Calculated properties

With r2SCAN, we obtain for Ti2NbPt (Fm-3m) an electron-phonon coupling constant λ of 0.598 and an electronic mean free path at T = 300 K of 3.013 nm.
With MACE-MPA-0 (machine-learned potential), we obtain for BeHg4SSe4 (No. 160) (remark: without LO-TO splitting) a highest phonon wavenumber at q = 0 (without LO–TO splitting) of 497 cm⁻¹.
Calculations on chalcopyrite CdGeP2 (I-42d) (-1.5% uniaxial strain along [001]) with MS2 yield a calculated band gap of 1.4 eV. Experiment gives unstrained CdGeP2 (I-42d) a band gap of 1.72 eV.
With PBEsol, we obtain for FrCs5H2F4 (No. 12) a polycrystalline longitudinal elastic wave velocity vl of 2.552 km/s, a polycrystalline transverse sound velocity of 1.402 km/s and a Debye characteristic temperature from elastic data of 153.4 K.